Q: What does BEEF-vdW give for WTiSSe3 [C2/m] (at 2 GPa)?
A: The calculated electronic band gap is 0.00 eV.

Task: estimate the TPSS result for BST 50/50 [P4/mmm] (+1.6% biaxial strain parallel to (001), zero out-of-plane strain).
Answer: calculated electronic band gap 1.81 eV
Experimentally, BaSrTi2O6 (alloy, Pm-3m) has a band gap of 3.46 eV (film, optical absorption edge).

Task: estimate the hybrid DFT (HSE06) result for Na₃ClBr₂ [P-3m1].
Answer: calculated electronic band gap 5.40 eV

Task: estimate the M06-2X result for BaCdTiSe₄ [P2₁/m] (+2% equibiaxial strain in (100)).
Answer: calculated electronic band gap 4.75 eV

Task: estimate the DFT-PBEsol result for TiRhCoCu [F-43m].
Answer: calculated electronic band gap 0.00 eV

Q: What does PBEsol+DMFT give for Na₂AlFeO₄ [P2/m]?
A: The calculated electronic band gap is 4.18 eV.

Q: What does PBE0@PBE give for Hg₃Zn₅S₇Se [P3m1]?
A: The calculated electronic band gap is 1.89 eV.

Q: What does DSH give for SrPdH6 [R-3m]?
A: The calculated electronic band gap is 3.22 eV.

Q: What does HISS+SOC give for Hf₃Ti₃CoSeS [P-6] (-0.8% equibiaxial strain in (0001))?
A: The calculated electronic band gap is 0.00 eV.

Task: estimate the hybrid DFT (HSE06) result for NiPdSn₂ [P2₁/m].
Answer: calculated electronic band gap 0.00 eV

Task: estimate the r2SCAN+rVV10 result for NbSnPtS6 [P3m1] (at 2 GPa).
Answer: calculated electronic band gap 0.00 eV

Q: What does DFT (r2SCAN) give for PbMgSSe [R3m] (at 4 GPa)?
A: The calculated electronic band gap is 0.18 eV.

Task: estimate the DD-RSH-CAM result for C₄H₄N₈ [P2₁/c].
Answer: calculated electronic band gap 4.77 eV

Q: What does hybrid DFT (HSE06) give for Mg₈Cu₅AuGe₂ [C2/m]?
A: The calculated electronic band gap is 0.00 eV.

Q: What does hybrid DFT (HSE06) give for MnZnF₄ [P-1] (remark: not the ground state)?
A: The calculated electronic band gap is 3.76 eV.

Q: What does HSE12 give for NiAgSn2 [P21/m] (-4.5% uniaxial strain along [010], other dimensions held)?
A: The calculated electronic band gap is 0.00 eV.

Q: What does hybrid DFT (HSE06) give for K₃Rb₃H₄Br₂ [C2]?
A: The calculated electronic band gap is 4.50 eV.

Task: estimate the r2SCAN+rVV10 result for Hf₅Pd₃ [P4/mmm].
Answer: calculated electronic band gap 0.00 eV

Q: What does WC give for ZnSb2SeSCl2 [Cm] (on the lattice of HgSb2SeSCl2)?
A: The calculated electronic band gap is 0.45 eV.

Task: estimate the PBE0-1/3 result for BaScAgTe₃ [Cmcm].
Answer: calculated electronic band gap 2.00 eV

Q: What does HSE12s give for L21 VCo₂Si?
A: The calculated electronic band gap is 0.00 eV.

Q: What does HSE06+D3 give for In₂Al₂STe₃ [P3m1]?
A: The calculated electronic band gap is 1.23 eV.

Task: estimate the DFT (r2SCAN) result for Hf₃VMoC₅ [Cm] (in the unit cell of Ti₃VMoC₅).
Answer: calculated electronic band gap 0.00 eV

Q: What does hybrid DFT (HSE06) give for WTiSn2Se8 [C2/m] (on the lattice of WTiSn2S8)?
A: The calculated electronic band gap is 0.00 eV.